r2SCAN+D3(BJ)-ATM gives an isolated sheet of 3R-WS$_{2}$ in R3m, #160 (5L) (remark: doubtful) an electron affinity of 4.18 eV.
SevenNet-0 (machine-learned potential) predicts that the Fe-Co-Ni compound FeCoNi in I4mm, #107 (remark: doubtful: it relaxed to a cell whose proportions differ from the given one's by over 8%) has a bulk modulus of 57 GPa. In the lab, FeCoNi (alloy, Fm-3m) shows a bulk modulus of 177 GPa (from single-crystal sound velocities).
r²SCAN predicts that a neutral interstitial H atom (H$_{i}$) in LiGaSiO$_{4}$ in C2/m, #12 (supercell of 28 atoms) has a calculated gap between filled and empty levels of 0.000 eV.
GGA-PBEsol predicts that a neutral Ge-on-Si antisite in Ge5Si in P3m1 (24-atom cell, Si-rich) (remark: doubtful) has a defect formation energy of -0.08 eV.
HSE06@PBE predicts that an isolated sheet of bismuth indium selenide (BiInSe$_{3}$) in R3m, #160 (3L) (remark: doubtful) has an ionization energy of 5.30 eV.
r²SCAN gives tantalum niobium carbide (Ta$_{5}$NbC$_{3}$) in Cm, #8 a density of states within about 0.4 eV of the Fermi level of 0.258 states/eV per atom.
rev-vdW-DF2 predicts that a neutral Ni-on-Te antisite defect (Ni$_{Te}$) in 1T-NiTe$_{2}$ (27-atom supercell, Ni-rich conditions) has a defect formation energy of 1.28 eV.
r²SCAN predicts that the (100) surface of FeB-type HfSi in Pnma (10.2 Å film) has a work function of 2.69 eV.
SCAN predicts that a neutral C self-interstitial (C$_{i}$) in TiNb$_{4}$CN$_{4}$ in C2/m, #12 (supercell of 30 atoms) has a density of states within about 0.4 eV of the Fermi level of 0.357 states/eV per atom.
GGA-PBE gives tantalum niobium carbide (Ta$_{2}$NbC$_{3}$) in I4/mmm, #139 a bulk modulus of 316 GPa.
PET-OMat-S (machine-learned potential) predicts that a neutral In-on-Sc antisite (site 1 of 2) in Sc2In3Al3N8 in Cmm2 (32-atom cell, from the pure elements) has a defect formation energy of 3.21 eV.
GGA-PBEsol gives the (100) facet of aluminum gallium arsenide (Al$_{2}$GaAs$_{3}$) in I-4m2, #119 (thickness t = 10.0 Å) a surface energy of 0.78 J/m2.